{"compound": "rhombohedral Ba3SrAs", "space_group": "#166", "system": "K_Ba center, substitution level 1/21", "method": "r²SCAN", "DOS within ~0.4 eV of EF [states/eV per atom]": 1.005}
{"compound": "tetragonal PtPd3Ni4", "space_group": "#139", "system": "(100) surface plane, 3.8 Å slab", "method": "GGA-PBEsol", "DOS within ~0.2 eV of EF [states/eV per atom]": 1.692, "spin polarisation in the vicinity of the Fermi level [%]": -67.61, "maximum local spin moment [μ_B]": 0.901}
{"compound": "rhombohedral NiAg2Al5", "space_group": "#160", "method": "PET-OMat-S (machine-learned potential)", "elastic modulus C44 [GPa]": 38.67, "Poisson's ratio (Voigt–Reuss–Hill average)": 0.334, "longitudinal sound velocity vl (polycrystalline) [km/s]": 5.048, "S-wave velocity of the polycrystalline material [km/s]": 2.518, "Debye temperature ΘD from the average sound velocity [K]": 335.0}
{"compound": "Fe2P-type Pd2Ge", "system": "Ag_Pd center (11-fold site), 8.33% Ag substitution", "method": "HSE", "DOS within ~0.4 eV of EF [states/eV per atom]": 0.143}
{"compound": "8H-SiC", "system": "Mn_Si center (site 2 of 4), 12.5% Mn substitution", "method": "r²SCAN", "total spin magnetic moment of the cell [μ_B]": 2.951, "maximum local spin moment [μ_B]": 2.751}
{"compound": "Ga6Al2N5As3", "space_group": "P1", "system": "neutral N vacancy (site 1 of 5), 32-atom cell", "method": "r²SCAN+SOC", "DOS within ~0.4 eV of EF [states/eV per atom]": 0.106}
{"compound": "monoclinic BaSiP2O8", "space_group": "#12", "system": "Ge_Si center, substitution level 1/4", "method": "HSE", "substitution energy [eV]": 3.26}
{"compound": "tetragonal Mg2Ac4Ni2O11N", "space_group": "#123", "system": "middle pair", "method": "PET-OMat-S (machine-learned potential)", "remark": "doubtful: the cell's symmetry or starting geometry may have kept it from a lower structure", "pair interaction energy (negative = attractive) [eV]": 0.178}
{"compound": "CsK2OsO4", "space_group": "I-4m2", "method": "HSE", "maximum local spin moment [μ_B]": 0.618}
{"compound": "tetragonal ScCu5Sn2", "space_group": "#123", "method": "GGA-PBEsol", "DOS within ~0.4 eV of EF [states/eV per atom]": 0.326}
{"compound": "orthorhombic PtSi", "system": "W_Pt center, substitution level 1/16", "method": "PET-OMat-S (machine-learned potential)", "substitution energy [eV]": 1.55}
{"compound": "YRh2Sn", "space_group": "I4/mmm", "system": "(100) surface, 4.5 Å film", "method": "MACE-MPA-0 (machine-learned potential)", "remark": "doubtful", "surface energy [J m⁻²]": 0.86}
{"compound": "rhombohedral ZnAlPS", "space_group": "#160", "method": "HSE", "cell volume per atom [Å3/atom]": 20.2}
{"compound": "orthorhombic BaRh3Ge2", "space_group": "#74", "system": "Ga_Ge center, substitution level 1/12", "method": "HSE", "substitution energy [eV]": 0.26}
{"compound": "rhombohedral TiMoC", "space_group": "#160", "system": "B_C center (site 2 of 2), substitution level 1/8", "method": "r²SCAN", "DOS within ~0.4 eV of EF [states/eV per atom]": 0.711}
{"compound": "Mg2SiTe4", "space_group": "I-42m", "system": "neutral Mg vacancy, 56-atom cell", "method": "HSE", "theoretical largest Eg near the Fermi energy [eV]": 2.000}
{"compound": "Rb2VCl3F", "space_group": "Immm", "method": "HISS", "remark": "not the ground state", "theoretical band gap Eg [eV]": 4.66}
{"compound": "orthorhombic EuCl2", "space_group": "#62", "system": "(010) surface plane, 8.8 Å slab", "method": "GGA-PBEsol", "remark": "doubtful", "theoretical band gap Eg [eV]": 1.05}
{"compound": "hexagonal InGaO3", "space_group": "#194", "system": "W_In center, substitution level 1/8", "method": "GGA-PBEsol", "remark": "doubtful: the moment doesn't fit the electron count, so bands are partly filled on this k-mesh", "total spin magnetic moment of the cell [μ_B]": 2.406, "maximum local spin moment [μ_B]": 1.194}
{"compound": "orthorhombic LaNbO4", "space_group": "#36", "system": "(110) surface plane, 7.6 Å slab", "observed": "bulk LaNbO4 (monoclinic fergusonite, C2/c): band gap = 4.35 eV (powder, UV-vis diffuse reflectance)", "method": "HSEsol", "theoretical band gap Eg [eV]": 4.96}
{"compound": "tetragonal SrMgAlSn2", "space_group": "#119", "system": "Sn_i^{0} center, supercell size: 45 atoms", "method": "r²SCAN", "maximum host-atom displacement [Å]": 1.427}
{"compound": "tetragonal SrPd3Ga", "space_group": "#129", "method": "HSE", "remark": "doubtful: it includes the strain energy of another functional's geometry", "formation enthalpy [eV per atom]": -0.75}
{"compound": "LaYBi2", "space_group": "R-3m", "system": "(11-20) surface, 4.5 Å film", "method": "LDA", "remark": "doubtful: it includes the strain energy of another functional's geometry", "surface energy [J m⁻²]": 0.92}
{"compound": "orthorhombic Ca2GeO4", "space_group": "#70", "method": "SevenNet-0 (machine-learned potential)", "G_Hill [GPa]": 40.65, "Young's modulus (Voigt–Reuss–Hill average) [GPa]": 106.3, "Poisson's ratio (Voigt–Reuss–Hill average)": 0.308, "longitudinal sound velocity vl (polycrystalline) [km/s]": 6.412, "S-wave velocity of the polycrystalline material [km/s]": 3.377, "Debye temperature ΘD from the average sound velocity [K]": 461.8}